r2SCAN gives Be2ZnHgS4 (P-42m) a lowest ω_opt(Γ) (< 0 if imaginary) of 67.48 1/cm, a mean electronic dielectric constant ε∞ of 5.905, an isotropically averaged refractive index n(λ → ∞) of 2.430 and a Δn (ne − no) of 0.066.

TASK predicts that zinc-blende BN (+2.4% biaxial strain in the (110) plane, other dimensions held) has a computed bandgap energy of 5.2 eV. Experiment gives unstrained BN (cubic, F-43m) a band gap of 6.5 eV (300 K).

GFN1-xTB (tight binding) predicts that zinc-blende SiGe (F-43m) (+1.2% shear strain between [001] and [110]) has a lowest ω_opt(Γ) (< 0 if imaginary) of 329.3 1/cm.

PET-MAD-S 1.6 (machine-learned potential) gives ordered Sc₀.₅Al₀.₅BN₂ (Pm, #6) (remark: doubtful: the cell and its end members may not have kept one structure) an alloy formation enthalpy from the Pm parent compounds ScAl₃N₄ and ScB₃N₄ of 143.2 meV per atom.

r2SCAN gives ordered Al₀.₅In₀.₅GaNAs (Pm, #6) a cell volume per atom of 17 Å³/atom.

PBEsol gives Mg₃SSe₂ (Immm, #71) (-1% biaxial strain in the (001) plane) a lowest ω_opt(Γ) (< 0 if imaginary) of 107.3 1/cm, an isotropic average of the lattice thermal conductivity tensor at 300 K of 7.589 W/mK and an isotropic average of the lattice thermal conductivity tensor at 300 K in the absence of isotopic disorder of 7.751 W/mK.

HSE06 gives CrSb₂ (I4/mcm, #140) a cell volume per atom of 22 Å³/atom. Measurements on CrSb2 (Pnnm) find a volume of 22.59 Å³/atom (diffraction).

MACE-MPA-0 (machine-learned potential) predicts that ZrCuAl (P6₃/mmc, #194) has an arithmetic mean of the Voigt and Reuss shear moduli of 66.25 GPa, an E_Hill of 164.2 GPa, a second-order elastic constant C11 of 230.2 GPa, a second-order elastic constant C12 of 72.43 GPa, a second-order elastic constant C13 of 64.91 GPa and a second-order elastic constant C33 of 124.0 GPa.

PBEsol gives LiLuNiSn (F4̄3m, #216) an effective mass of electrons of 0.71 mₑ.

r2SCAN+D3(BJ) gives Hf₂SnS₃Se₃ (P3m1, #156) a computed bandgap energy of 0.5 eV.

PBEsol predicts that WGaAl2 (I4/mmm) has a cell volume per atom of 15 Å³/atom.

r2SCAN gives La₂CrCoO₆ (R3̄, #148) (remark: doubtful: the run may have ended in a false, metastable or unconverged electronic or spin state) a net magnetization of 0.7 μB/atom.

GW (G₀W₀@r2SCAN) gives ordered KMg₀.₅Cd₀.₅P (P4̄m2, #115) a computed minimum direct band gap of 1.950 eV.

MACE-MPA-0 (machine-learned potential) predicts that RuCo₂Ni₂ (R3̄m, #166) (+1.6% biaxial strain in the (0001) plane, other dimensions held) has an E_strained − E_unstrained of 10.02 meV per atom and an average of the two in-plane principal stresses (tension taken as positive) of 8.099 GPa.

HSE06 gives Fe3GaSi2 (P6/mmm) a cell volume per atom of 14 Å³/atom.

r2SCAN predicts that SrPd5 (P6/mmm) has a cell volume per atom of 19 Å³/atom. Measurements on SrPd5 (P6/mmm) find a volume of 18.37 Å³/atom (diffraction).

PET-MAD-S 1.6 (machine-learned potential) gives CaCuMgSi2 (I-4m2) a lowest ω_opt(Γ) (< 0 if imaginary) of 122.1 1/cm.

HSE06 gives ZrScAg₈ (P4/m, #83) a cell volume per atom of 18 Å³/atom.

SOGGA gives ordered Ba₀.₅Ca₀.₅NbO₃ (Fm3̄m, #225) (at 7.5 GPa) a mean density of states in a window of roughly ±0.2 eV centred on EF of 0.221 states/eV per atom.

PBEsol predicts that BaIrF₆ (R3̄m, #166) (+1.5% biaxial strain in the (11-20) plane) has a cell volume per atom of 15 Å³/atom. Measurements on unstrained BaIrF6 (R-3) find a volume of 14.38 Å³/atom (293 K, diffraction).

HSE06 gives Ru₂CoAl₃ (P4/mmm, #123) a bulk modulus of 213 GPa.

LDA gives SrAuSi₃ (I4mm, #107) a computed bandgap energy of 0.0 eV. Experimentally, SrAuSi3 (I4mm) has a band gap of 0 eV (a metal, no gap).

r2SCAN predicts that MgCN₂ (R3̄m, #166) has a length of lattice vector a of 3.264 Å, a cell length c of 14.13 Å, a D_calc of 2.459 g/cc, a mean distance to the closest neighbouring atom of 1.467 Å and an average distance d_avg from Mg to the 6 nearest atoms of 2.198 Å. In experiments on MgCN2 (R-3m), a = 3.273, c = 14.128 Å (powder X-ray diffraction).

r2SCAN gives fluorite CaF₂ (+1% uniaxial strain along [110]) (remark: without LO-TO splitting) a highest Γ-point phonon frequency of 329 1/cm. Experiment gives unstrained CaF2 (fluorite, Fm-3m) a highest zone-centre phonon of 323 cm⁻¹ (single crystal, 300 K, Raman spectroscopy).